{"compound": "AgRh4Te8", "space_group": "F-43m", "method": "r2SCAN+rVV10", "mean Ag Bader volume [Å^3]": 24.4, "mean Rh Bader volume [Å^3]": 17.7, "mean Te Bader volume [Å^3]": 30.8}
{"compound": "Ti2V2Ir", "space_group": "I4/mmm", "method": "r2SCAN", "Re εr at 633 nm wavelength": 1.9, "ε″(633 nm)": 27}
{"compound": "HfRu4Zn2Ge", "space_group": "P4/mmm", "method": "r2SCAN", "C11 [GPa]": 346, "C12 [GPa]": 119, "C13 [GPa]": 165, "C33 [GPa]": 319, "C44 [GPa]": 116, "C66 [GPa]": 79.4}
{"compound": "Cs3LiP2O7", "space_group": "C222_1", "method": "r2SCAN", "shortest P–O distance [Å]": 1.52, "shortest Li–O distance [Å]": 1.99, "shortest Cs–O distance [Å]": 3.01}
{"compound": "NaMgPSO3·9H2O", "space_group": "P2_1", "method": "r2SCAN+rVV10", "principal component of the electric field gradient at the sodium site [×10²¹ V/m²]": -1.07, "asymmetry parameter of the electric field gradient at Na": 0.81, "absolute value of the nuclear quadrupole coupling constant of sodium [MHz]": 2.68, "maximum sodium nuclear quadrupole resonance (NQR) frequency [MHz]": 1.48, "principal component of the electric field gradient at the magnesium site [×10²¹ V/m²]": -0.25, "asymmetry parameter of the electric field gradient at Mg": 0.81}
{"compound": "FrCm2Cl8", "space_group": "Cmmm", "method": "r2SCAN+rVV10", "total moment μ_tot [μB per formula unit]": 0.00}
{"compound": "Cs2PaNpS4", "space_group": "P2/m", "method": "r2SCAN+rVV10", "Fermi-level density of states [per eV per atom]": 0.37}
{"compound": "ZnMoF5", "space_group": "C2/c", "method": "r2SCAN+U", "magnetic moment [μB/atom]": 0.00}
{"compound": "Mg2RuZn6", "space_group": "C2/m", "method": "r2SCAN", "mean Mg Bader volume [Å^3]": 6.5, "mean Ru Bader volume [Å^3]": 26.8, "mean Zn Bader volume [Å^3]": 17.6}
{"compound": "C22H16N2O12", "space_group": "P-1", "method": "r2SCAN+rVV10", "electron DOS effective mass [m_0]": 3.5, "effective density of states in the conduction band at room temperature [cm^-3]": 1.6e+20, "energy of the next conduction band above the lowest one [eV]": 0.15, "mh* [m_0]": 22, "hole DOS mass mdh [m_0]": 11, "NV (300 K) [cm^-3]": 9.3e+20}
{"compound": "Sc2Co3Cu", "space_group": "R-3m", "method": "r2SCAN", "energy width ΔE of the hyperbolic window [eV]": 0.00, "average interband dielectric loss factor ε″ over the 800–2500 nm band": 40}
{"compound": "Ir5Pt", "space_group": "P4/mmm", "method": "r2SCAN", "average interband dielectric loss factor ε″ over the 800–2500 nm band": 76}
{"compound": "Sr7Al10", "space_group": "R-3m", "method": "r2SCAN", "volume per atom [Å3/atom]": 27.6}
{"compound": "CsNaP3", "space_group": "Fmmm", "method": "r2SCAN+rVV10", "volume per atom [Å3/atom]": 28.3}
{"compound": "Y10In3Te3", "space_group": "P-62m", "method": "r2SCAN", "per-atom electron population of the occupied Y(4d) states": 2.1, "DOS-weighted average of E − EF over occupied Y 4d states [eV]": -1.74, "per-atom electron population of the occupied In(5s) states": 1.2, "DOS-weighted average of E − EF over occupied In 5s states [eV]": -5.65, "per-atom electron population of the occupied In(5p) states": 2.7, "DOS-weighted average of E − EF over occupied In 5p states [eV]": -1.47}
{"compound": "La2ScIn3", "space_group": "P4/mmm", "method": "r2SCAN", "per-atom electron population of the occupied La(5d) states": 2.2, "DOS-weighted average of E − EF over occupied La 5d states [eV]": -1.75, "per-atom electron population of the occupied La(4f) states": 0.1, "DOS-weighted average of E − EF over occupied La 4f states [eV]": -1.03, "per-atom electron population of the occupied Sc(3d) states": 1.8, "DOS-weighted average of E − EF over occupied Sc 3d states [eV]": -1.63}
{"compound": "Rb4AgCl6", "space_group": "P4/mnc", "method": "r2SCAN+rVV10", "magnetic moment [μB/atom]": 0.00}
{"compound": "Zr3PdGa3", "space_group": "C2/m", "method": "r2SCAN", "volume per atom [Å3/atom]": 18.5}
{"compound": "Sr8Ga3N8", "space_group": "C2/m", "method": "r2SCAN", "bulk modulus under hydrostatic loading [GPa]": 57.3}
{"compound": "Hf2IrGe2", "space_group": "C2/m", "method": "r2SCAN", "imaginary dielectric function ε2 (interband only) at 0.5 eV": 40, "imaginary dielectric function ε2 (interband only) at 0.75 eV": 28, "imaginary dielectric function ε2 (interband only) at 1 eV": 26, "imaginary dielectric function ε2 (interband only) at 1.25 eV": 23, "imaginary dielectric function ε2 (interband only) at 1.5 eV": 22, "imaginary dielectric function ε2 (interband only) at 2 eV": 20}
{"compound": "K2Cr(CO3)(PO4)", "space_group": "P2_1/m", "method": "r2SCAN+U", "mh* (∥ b) [m_0]": 3.5, "effective hole mass parallel to a [m_0]": 8.5}
{"compound": "zero-dimensional perovskite Cs4SnBr6", "method": "r2SCAN+SOC", "spin-orbit-induced spin splitting in the valence band [meV]": 0.00, "spin-splitting coefficient αVB [eV Å]": 0.00, "spin splitting of the conduction band [meV]": 0.00, "spin-splitting coefficient α for conduction electrons [eV Å]": 0.00}
{"compound": "Cu2TeS3", "space_group": "Cc", "method": "r2SCAN", "electron DOS effective mass [m_0]": 1.1, "effective density of states in the conduction band at room temperature [cm^-3]": 2.8e+19, "energy of the next conduction band above the lowest one [eV]": 0.21, "mh* [m_0]": 1.5, "hole DOS mass mdh [m_0]": 2.2, "NV (300 K) [cm^-3]": 8.1e+19}
{"compound": "SrPb2Br6", "space_group": "R-3m", "method": "r2SCAN+rVV10", "shortest Sr–Br distance [Å]": 3.03, "shortest Pb–Br distance [Å]": 3.05}
{"compound": "Li2AgIrF8", "space_group": "Cmmm", "method": "r2SCAN", "mean Li Bader volume [Å^3]": 3.2, "mean Ag Bader volume [Å^3]": 15.8, "mean Ir Bader volume [Å^3]": 11.8, "mean F Bader volume [Å^3]": 13.9}
{"compound": "SrGaSbO5", "space_group": "C2/c", "method": "r2SCAN", "per-atom electron population of the occupied Ga(4s) states": 0.5, "normalized first moment of the occupied Ga 4s projected density of states about the VBM [eV]": -5.42, "per-atom electron population of the occupied Ga(4p) states": 0.8, "normalized first moment of the occupied Ga 4p projected density of states about the VBM [eV]": -3.10, "per-atom electron population of the occupied Sb(5s) states": 0.7, "normalized first moment of the occupied Sb 5s projected density of states about the VBM [eV]": -7.89}
{"compound": "FePO4", "space_group": "I-4", "method": "r2SCAN+U", "valence-band separation Ev1 − Ev2 within the VBM spin channel [eV]": 0.00}
{"compound": "Mg3Ni2In", "space_group": "Fd-3m", "method": "r2SCAN", "imaginary dielectric function ε2 (interband only) at 3 eV": 13, "imaginary dielectric function ε2 (interband only) at 5 eV": 4.0}
{"compound": "CrRh6Ir2", "space_group": "C2/m", "method": "r2SCAN", "volume per atom [Å3/atom]": 13.7}
{"compound": "CsBiBe2Cl8", "space_group": "R-3", "method": "HSE06", "calculated bandgap [eV]": 4.64}
{"compound": "Sn4Se3S", "space_group": "P2/c", "method": "HSE06", "calculated bandgap [eV]": 0.00, "observed": "Sn4Se3S (alloy, Pnma): band gap 0.99 eV (77 K)"}
{"compound": "CsUF6", "space_group": "R-3", "method": "r2SCAN+U", "rigidity modulus [GPa]": 7.0, "Young's modulus [GPa]": 18.0, "negative ratio of transverse to axial strain": 0.29, "ρ [g/cm3]": 5.23, "bulk modulus under hydrostatic loading [GPa]": 14.0, "universal elastic anisotropy index": 4.6}